Compound	Symmetry	System	Method	Result	experiment
Sr3Ni4Cu2P6	Immm, No. 71	-	linear response in r2SCAN	electron-phonon mass enhancement parameter λ 0.52	-
rhombohedral BaTiO3	-	-	r2SCAN	κ_lat along the a axis at 300 K from the phonon Boltzmann equation in r2SCAN 7.53 W m⁻¹ K⁻¹; κ_lat,b (300 K, BTE, r2SCAN) 7.53 W m⁻¹ K⁻¹; κL along c at 300 K (r2SCAN-BTE) 6.95 W m⁻¹ K⁻¹; phonon mean-free-path at a normalised accumulated thermal conductivity of 0.5 at 300 K (Peierls–Boltzmann equation, r²SCAN) 30.6 nm; r2SCAN-BTE orientationally averaged lattice thermal conductivity at 300 K in the isotopically pure limit 7.37 W m⁻¹ K⁻¹; Γ_4ph/Γ_total of heat-carrying phonons at 300 K (r2SCAN, BTE) 6.2 %	BaTiO3 (P4mm): thermal conductivity = 4.2 W/(m K) (single crystal, in the basal plane, 295 K, scanning thermal microscopy), thermal conductivity = 2.7 W/(m K) (single crystal, along c, 295 K, scanning thermal microscopy)
Mg4ZnSe5	Cmc2_1, No. 36	-	r2SCAN	theoretical density 3.62 g/cm³; ΔE vs. competing phases 7 meV per atom; cohesive energy Ec 3.44 eV atom⁻¹	-
Mg2ZrN2	P-3m1, No. 164	-	optB86b-vdW	mean atomic volume 14 Å3/atom	-
LaGaTe2	P21/m	-	perturbation theory (r2SCAN)	high-frequency dielectric constant ε∞ used in the AMSET calculation 13.6	-
Cd3BeTe4	P-43m, No. 215	-	Boltzmann equation in r2SCAN	fraction of the phonon thermal conductivity carried by interband tunneling at 300 K (r2SCAN BTE) 1.99 %; κL,max/κL,min at 300 K (r2SCAN, BTE) 1.00; κ_lat along the lowest-conductivity axis (T = 300 K, BTE, r²SCAN) 4.71 W m⁻¹ K⁻¹; average relative linewidth ⟨Γ/ω⟩ at 300 K from the r2SCAN phonon Boltzmann equation 1.20 %; orientationally averaged κ_lat at 300 K from r2SCAN 4.71 W m⁻¹ K⁻¹	-
Rh4SnSb	Pmn21	-	r2SCAN	bulk modulus 191 GPa	-
Pt5Cu2Sn	Pbam, No. 55	-	r2SCAN, from the optical spectrum	intraband plasma energy ħω_p 4.02 eV	-
Gd2Ni2Pb	Cmmm, No. 65	-	r2SCAN	shear modulus of elasticity 31 GPa; elastic modulus 83 GPa	-
Hf3NbC2N2	R-3m, No. 166	-	r2SCAN	mean atomic volume 12 Å3/atom	-
Mg2GaSbN4	Pmn2_1, No. 31	(110) face	r2SCAN	surface energy 1.4 J/m^2	-
ilmenite-type CuVO3	R-3, No. 148	temperature: 900, bands: hse06, carriers: holes, doping: 19	r2SCAN's bands fitted to HSE06's (with spin-orbit coupling)	input bandgap (HSE06+SOC) 1.55 eV	-
SiPN3	P2_1, No. 4	element: P	PBEsol	average absolute chemical shielding of phosphorus-31 321 ppm; spread in σ_iso(³¹P) between sites 0 ppm	-
CaAg10Al2	Fmmm, No. 69	(101) face	r2SCAN	surface energy 1.0 J/m^2	-
monoclinic Lu2O3	C2/m, No. 12	-	DD-r2SCANH with spin-orbit coupling	calculated Eg 6.7 eV	Lu2O3 (Ia-3): band gap = 5.79 eV (optical spectra)
MgCr2S4	Fd-3m, No. 227	-	HSE06	calculated min. direct gap 2.87 eV	-
Ag2SiS3	Cc, No. 9	-	r2SCAN+rVV10	bulk modulus 46 GPa	-
Sc5Al2O2	Imma, No. 74	(011) face	r2SCAN	work function φ 3.6 eV	-
Sc2RhAl	Fm-3m, No. 225	-	r2SCAN	mean atomic volume 18 Å3/atom	-
LiCa4B3N6	Im-3m, No. 229	-	r2SCAN	net spin moment 0.0 Bohr magnetons per atom	-
Sr2CaP2	Cmc21	-	r2SCAN+rVV10	mean atomic volume 30 Å3/atom	-
ScMn6Sn4Ge2	P6/mmm, No. 191	(0001) face	r2SCAN	surface energy 0.8 J/m^2	-
SnSi2O6	C2/c, No. 15	-	r2SCAN	lattice thermal conductivity along the most conductive direction at 300 K (BTE, r2SCAN) 16.31 W m⁻¹ K⁻¹; κL(isotopically pure)/κL(natural) − 1 (r2SCAN, 300 K) 1.1 %	-
Ca4TeSe3	R3m, No. 160	temperature: 300	Boltzmann equation in r2SCAN	orientation-averaged phonon thermal conductivity at 300 K from r²SCAN Boltzmann transport calculations 3.05 W m⁻¹ K⁻¹; κ_lat along the lowest-conductivity axis (T = 300 K, BTE, r²SCAN) 1.76 W m⁻¹ K⁻¹; κL,max/κL,min at 300 K (r2SCAN, BTE) 2.10; average relative linewidth ⟨Γ/ω⟩ at 300 K from the r2SCAN phonon Boltzmann equation 1.68 %; fraction of the phonon thermal conductivity carried by interband tunneling at 300 K (r2SCAN BTE) 2.74 %	-